Calculated properties

compound	space group	case	functional	electron affinity χ [eV]	observed
InCu3O2	R-3m	(0001) surface, 13.0 Å film	WC	3.95	-
tetradymite-type Sb2SeTe2	-	two-dimensional crystal, 1 layer	r2SCAN+D3(BJ)	4.13	-
(001) SnS2 surface	Fd-3m	10.4 Å film	PBE+D3	5.03	SnS2 (2H polytype, hexagonal layered, P-3m1): electron affinity = 4.16 eV (single crystal, (001) face, 300 K, IPES and XPS secondary electron cut-off)
AgInI4	P2/m	two-dimensional crystal, 3 layers	DFT (PBE)	5.00	-
(11-20) ordered Sn0.75Ge0.25 surface	P3m1	9.1 Å film, hydrogen-capped	r2SCAN meta-GGA	3.76	-
(010) ordered GeS0.2Se0.4Te0.4 surface	Cm	8.0 Å film	revTPSS	4.21	-
(11-20) ordered Si0.5Sn0.5 surface	P3m1	4.3 Å film, hydrogen-capped	DFT-LDA	3.25	-
(110) ordered RbCl0.5Br0.5 surface	P4/mmm	14.5 Å film	DFT (PBE)	1.50	-